First-principles data

GGA-PBEsol gives tetragonal molybdenum monoboride (uniaxially strained by +1% along [100]) a lattice constant c of 16.86 Å, a density of 8.670 g/cm³, a mean distance to the nearest neighbour of 2.089 Å, a shortest distance from B to its first shell of neighbours of 1.860 Å, a longest distance from B to its first shell of neighbours of 1.877 Å and a mean transverse strain of -0.259 %. When unstrained MoB (I41/amd) is measured, a = 3.105, c = 16.97 Å (diffraction). When unstrained MoB (tetragonal, I41/amd) is measured, the density is 8.77 g/cm³ (X-ray density).
r²SCAN predicts that TaMoN₂ (#194) ((101̄0)-plane biaxial strain: -0.75%) has a lattice constant c of 11.39 Å, a density of 12.25 g/cm³, a mean distance to the nearest neighbour of 2.186 Å, a shortest distance from Mo to its first shell of neighbours of 2.209 Å, a longest distance from Mo to its first shell of neighbours of 2.214 Å and a strain normal to the (10-10) plane of 0.435 %.
GGA-PBE gives KCuMoN₂ (#115) (uniaxially strained by -1.5% along [100]) a lattice constant c of 6.273 Å, a density of 4.516 g/cm³, a mean distance to the nearest neighbour of 2.198 Å, a shortest distance from Cu to its first shell of neighbours of 2.037 Å, a longest distance from Cu to its first shell of neighbours of 2.061 Å and a mean transverse strain of 0.443 %.
GGA-PBE gives TiTaO4 (I-4m2) (+1.5% uniaxial strain along [100]) a lattice constant c of 9.836 Å, a density of 6.367 g/cm³, a mean distance to the nearest neighbour of 1.995 Å, a shortest distance from O to its first shell of neighbours of 1.978 Å, a longest distance from O to its first shell of neighbours of 2.121 Å and a mean transverse strain of -0.726 %.
GGA-PBE predicts that Zr₂Nb₃C₂N₃ (#107) ((100)-plane biaxial strain: +3%) has a lattice constant c of 23.45 Å, a density of 7.258 g/cm³, a mean distance to the nearest neighbour of 2.249 Å, a shortest distance from C to its first shell of neighbours of 2.208 Å, a longest distance from C to its first shell of neighbours of 2.411 Å and a strain normal to the (100) plane of -1.953 %.
GGA-PBE predicts that ordered Ba₀.₅Sr₀.₅TiO₃ (#123) ((100)-plane biaxial strain: -2.4%) has a lattice constant c of 7.781 Å, a density of 5.627 g/cm³, a mean distance to the nearest neighbour of 2.117 Å, a shortest distance from Ti to its first shell of neighbours of 1.909 Å, a longest distance from Ti to its first shell of neighbours of 2.031 Å and a strain normal to the (100) plane of 1.804 %.
GGA-PBEsol gives CoNiAl (#156) ((101̄0)-plane biaxial strain: -0.75%) a lattice constant c of 5.801 Å, a density of 7.079 g/cm³, a mean distance to the nearest neighbour of 2.443 Å, a shortest distance from Co to its first shell of neighbours of 2.442 Å, a longest distance from Co to its first shell of neighbours of 2.608 Å and a strain normal to the (10-10) plane of 0.663 %.
GGA-PBE predicts that ordered Sr₀.₅Ca₀.₅CuSe₂ (#123) ((100)-plane biaxial strain: -2.25%) has a lattice constant c of 7.978 Å, a density of 4.998 g/cm³, a mean distance to the nearest neighbour of 2.617 Å, a shortest distance from Ca to its first shell of neighbours of 3.050 Å, a longest distance from Ca to its first shell of neighbours of 3.141 Å and a strain normal to the (100) plane of 1.376 %.
GGA-PBE gives rhombohedral Sb (R-3m) (+1.2% uniaxial strain along [0001]) (remark: doubtful) a lattice constant c of 11.59 Å. Experiment gives unstrained Sb (rhombohedral, R-3m) a = 4.31, c = 11.25 Å.
GGA-PBE predicts that ScNaF₄ (#166) (remark: doubtful) has a lattice constant c of 18.48 Å.
GGA-PBEsol gives ordered Mg₀.₂₅Cd₀.₂₅Zn₀.₅O (#160) ((112̄0)-plane biaxial strain: +1.5%) a lattice constant c of 33.36 Å, a density of 5.290 g/cm³, a mean distance to the nearest neighbour of 1.998 Å, a shortest distance from Zn to its first shell of neighbours of 1.968 Å, a longest distance from Zn to its first shell of neighbours of 2.018 Å and a strain normal to the (11-20) plane of -1.475 %.
GGA-PBEsol predicts that ordered InP₀.₅As₀.₅ (#122) ((100)-plane biaxial strain: +1.6%) has a lattice constant c of 12.15 Å, a density of 5.133 g/cm³, a mean distance to the nearest neighbour of 2.584 Å, a shortest distance from P to its first shell of neighbours of 2.564 Å, a longest distance from P to its first shell of neighbours of 2.565 Å and a strain normal to the (100) plane of -1.785 %.
GGA-PBE predicts that ZrNbN₂ (#187) (uniaxially strained by +4.5% along [112̄0]) has a lattice constant c of 5.529 Å, a density of 7.564 g/cm³, a mean distance to the nearest neighbour of 2.214 Å, a shortest distance from Zr to its first shell of neighbours of 2.272 Å, a longest distance from Zr to its first shell of neighbours of 2.321 Å and a mean transverse strain of -1.004 %.
GGA-PBE predicts that In₃ScAl₂N₆ (#157) (uniaxially strained by -1.6% along [112̄0]) has a lattice constant c of 5.510 Å, a density of 5.300 g/cm³, a mean distance to the nearest neighbour of 1.996 Å, a shortest distance from N to its first shell of neighbours of 1.890 Å, a longest distance from N to its first shell of neighbours of 2.201 Å and a mean transverse strain of 0.487 %.
r²SCAN gives ordered Ge₀.₅Si₂Sn₀.₅C₂ (#156) ((101̄0)-plane biaxial strain: +1%) a lattice constant c of 14.01 Å, a density of 4.360 g/cm³, a mean distance to the nearest neighbour of 1.946 Å, a shortest distance from C to its first shell of neighbours of 1.869 Å, a longest distance from C to its first shell of neighbours of 2.103 Å and a strain normal to the (10-10) plane of -0.545 %.
r²SCAN predicts that HfGe₄SiN₈ (#160) ((101̄0)-plane biaxial strain: -1.6%) has a lattice constant c of 14.09 Å, a density of 7.191 g/cm³, a mean distance to the nearest neighbour of 1.915 Å, a shortest distance from N to its first shell of neighbours of 1.862 Å, a longest distance from N to its first shell of neighbours of 2.047 Å and a strain normal to the (10-10) plane of 1.200 %.
GGA-PBE predicts that YSc₄Al₂N₇ (#107) ((100)-plane biaxial strain: -1.6%) has a lattice constant c of 30.67 Å, a density of 4.493 g/cm³, a mean distance to the nearest neighbour of 2.095 Å, a shortest distance from N to its first shell of neighbours of 2.002 Å, a longest distance from N to its first shell of neighbours of 2.403 Å and a strain normal to the (100) plane of 0.826 %.
GGA-PBE gives AuCoAs2 (P-3m1) (+3% biaxial strain in the (10-10) plane) a lattice constant c of 5.491 Å, a density of 9.635 g/cm³, a mean distance to the nearest neighbour of 2.489 Å, a shortest distance from Co to its first shell of neighbours of 2.403 Å and a longest distance from Co to its first shell of neighbours of 2.745 Å.
GGA-PBE predicts that LaCeBr₆ (#174) (uniaxially strained by +1% along [112̄0]) has a lattice constant c of 4.408 Å, a density of 4.886 g/cm³, a mean distance to the nearest neighbour of 3.072 Å, a shortest distance from Br to its first shell of neighbours of 3.060 Å, a longest distance from Br to its first shell of neighbours of 3.744 Å and a mean transverse strain of -0.245 %.
GGA-PBEsol predicts that rutile (titanium dioxide) (uniaxially strained by -1% along [100]) has a lattice constant c of 2.945 Å, a density of 4.281 g/cm³, a mean distance to the nearest neighbour of 1.944 Å, a shortest distance from Ti to its first shell of neighbours of 1.944 Å, a longest distance from Ti to its first shell of neighbours of 1.974 Å and a mean transverse strain of 0.381 %. Experimentally, unstrained TiO2 (rutile, P42/mnm) has a = 4.593, c = 2.961 Å and a density of 4.3 g/cm³ (298 K).
GGA-PBEsol gives GaAlNP (#156) ((101̄0)-plane biaxial strain: -1%) a lattice constant c of 5.758 Å, a density of 3.850 g/cm³, a mean distance to the nearest neighbour of 2.024 Å, a shortest distance from Al to its first shell of neighbours of 1.878 Å, a longest distance from Al to its first shell of neighbours of 1.878 Å and a strain normal to the (10-10) plane of 1.020 %.
GGA-PBEsol gives ordered ZrGe₀.₅Si₀.₅O₄ (#115) ((100)-plane biaxial strain: +1.5%) a lattice constant c of 8.516 Å, a density of 2.302 g/cm³, a mean distance to the nearest neighbour of 1.733 Å, a shortest distance from Ge to its first shell of neighbours of 1.744 Å, a longest distance from Ge to its first shell of neighbours of 1.746 Å and a strain normal to the (100) plane of -1.984 %.
GGA-PBEsol gives ScHfCu₂ (#123) (uniaxially strained by -0.5% along [100]) a lattice constant c of 6.464 Å, a density of 8.834 g/cm³, a mean distance to the nearest neighbour of 2.760 Å, a shortest distance from Cu to its first shell of neighbours of 2.742 Å, a longest distance from Cu to its first shell of neighbours of 3.351 Å and a mean transverse strain of 0.213 %.
GGA-PBEsol predicts that molybdenum phosphide (#194) ((101̄0)-plane biaxial strain: +3%) has a lattice constant c of 13.12 Å, a density of 7.191 g/cm³, a mean distance to the nearest neighbour of 2.456 Å, a shortest distance from Mo to its first shell of neighbours of 2.451 Å, a longest distance from Mo to its first shell of neighbours of 2.493 Å and a strain normal to the (10-10) plane of -2.382 %. As measured, unstrained MoP (hexagonal, P-6m2) has a density of 7.34 g/cm³ (298 K).
GGA-PBEsol predicts that ordered TiTa₀.₅Nb₀.₅Co₄ (#160) (uniaxially strained by +1.5% along [112̄0]) has a lattice constant c of 22.75 Å, a density of 9.681 g/cm³, a mean distance to the nearest neighbour of 2.429 Å, a shortest distance from Co to its first shell of neighbours of 2.309 Å, a longest distance from Co to its first shell of neighbours of 2.826 Å and a mean transverse strain of -0.393 %.
GGA-PBE gives ScGaN2 (P4/mmm) (+1% biaxial strain in the (100) plane) a lattice constant c of 4.487 Å, a density of 5.412 g/cm³, a mean distance to the nearest neighbour of 2.209 Å, a shortest distance from N to its first shell of neighbours of 2.209 Å, a longest distance from N to its first shell of neighbours of 2.244 Å and a strain normal to the (100) plane of -0.448 %.
LDA gives Ba2TiTaO6 (P4/mmm) (remark: doubtful) a lattice constant c of 8.007 Å.
GGA-PBE gives ordered MgSn₀.₅Ge₀.₅O₃ (#146) ((112̄0)-plane biaxial strain: +2%) a lattice constant c of 14.08 Å, a density of 5.085 g/cm³, a mean distance to the nearest neighbour of 1.983 Å, a shortest distance from O to its first shell of neighbours of 1.896 Å, a longest distance from O to its first shell of neighbours of 2.226 Å and a strain normal to the (11-20) plane of -1.382 %.
GGA-PBE gives Sr₂HfSnO₆ (#83) (uniaxially strained by +1.6% along [100]) a lattice constant c of 4.165 Å, a density of 6.744 g/cm³, a mean distance to the nearest neighbour of 2.197 Å, a shortest distance from Sn to its first shell of neighbours of 2.076 Å, a longest distance from Sn to its first shell of neighbours of 2.083 Å and a mean transverse strain of -0.384 %.
GGA-PBE predicts that Ti2NbRu4Al (R-3m) (-0.8% biaxial strain in the (11-20) plane) has a lattice constant c of 21.27 Å, a density of 8.825 g/cm³, a mean distance to the nearest neighbour of 2.616 Å, a shortest distance from Nb to its first shell of neighbours of 2.635 Å, a longest distance from Nb to its first shell of neighbours of 2.674 Å and a strain normal to the (11-20) plane of 0.668 %.
GGA-PBEsol gives Mn₆ZnSnC₂ (#123) (uniaxially strained by +2.4% along [100]) a lattice constant c of 7.603 Å, a density of 7.913 g/cm³, a mean distance to the nearest neighbour of 2.066 Å, a shortest distance from C to its first shell of neighbours of 1.888 Å, a longest distance from C to its first shell of neighbours of 1.954 Å and a mean transverse strain of -0.482 %.
GGA-PBE gives Hf₄NbN₅ (#139) ((100)-plane biaxial strain: -1.2%) a lattice constant c of 22.38 Å, a density of 12.85 g/cm³, a mean distance to the nearest neighbour of 2.222 Å, a shortest distance from N to its first shell of neighbours of 2.175 Å, a longest distance from N to its first shell of neighbours of 2.263 Å and a strain normal to the (100) plane of 0.962 %.